formula	space group	system	theory	remark	result	lab value
Pb2NbSnO6	P4/mmm	-	DFT-PBEsol	-	ρ 8.859 g/cm3; average nearest-neighbor distance 2.182 Å; cell parameter a 4.077 Å; lattice constant c 8.144 Å; mean distance d_avg of the 6 nearest atoms from the Nb site 2.016 Å	-
10H-zinc sulfide	-	uniaxial strain ε = +4.5% along [0001]	Stillinger-Weber (force field)	-	energy relative to the unstrained structure 8.030 meV/atom; uniaxial stress (+ tensile, − compressive) 3.147 GPa	-
ordered Si0.5Ge0.5	P-6m2, no. 187	-	Tersoff (force field)	without LO-TO splitting	highest phonon wavenumber at q = 0 (without LO–TO splitting) 502 1/cm	Si0.5Ge0.5 (diamond-type random alloy, Fd-3m): highest zone-centre phonon 490 cm⁻¹ (film, 300 K, Raman scattering)
K2TaSbO6	P4/mmm, no. 123	at a pressure of 4 GPa	HSE06@PBE	-	computed VBM–CBM gap 2.59 eV	-
chromium sulfide bromide	Pmmn, no. 59	AFM, alternating (110) planes	DFT (r2SCAN)	doubtful: it includes the strain energy of another functional's geometry	energy difference ΔE relative to the ferromagnetically initialised solution 76.02 meV per Cr atom	-
zinc-blende Si0.5Sn0.5	-	-	GFN1-xTB (tight binding)	without LO-TO splitting	highest phonon wavenumber at q = 0 (without LO–TO splitting) 359 1/cm	-
Rb3Cl2Br	P-6m2, no. 187	-	PBE+D3(BJ)	-	formation energy from the elements -2.18 eV/atom	-
boron phosphide	-	sheet	DFT (LDA)	-	IP 5.41 eV	-
corundum-type gallium oxide	-	-	DFT-PBEsol	-	V/N 9.7 Å3/atom	Ga2O3 (C2/m): volume 10.44 Å³/atom (273 K, diffraction)
Sr2ScVO6	P4/mmm	-	DFT-PBEsol	-	computed VBM–CBM gap 0.00 eV	-
InVTe4	P2_1/m, no. 11	nonmagnetic calculation	DFT-PBE	doubtful: it includes the strain energy of another functional's geometry	energy relative to the ferromagnetically initialized configuration 271.3 meV per V atom	-
TlMnZrF7	Cmcm, no. 63	-	PBE+U	-	cell parameter a 6.771 Å; b 11.18 Å; lattice constant c 8.388 Å	-
PbFI	-	sheet, +1.5% biaxial strain in its plane	DFT (r2SCAN)	-	computed Eg^dir 3.041 eV	-
Hf3CN2	P-3m1, no. 164	-	SCAN	-	formation energy from the elements -1.73 eV/atom	-
Sn2S2SeTe	P3m1, no. 156	-	PBE+D3(BJ)	-	V/N 24.6 Å3/atom	-
Sc2BiAlO6	R3	on the lattice of Sc2InAlO6	DFT (LDA)	-	CBM effective mass 0.78 m₀	-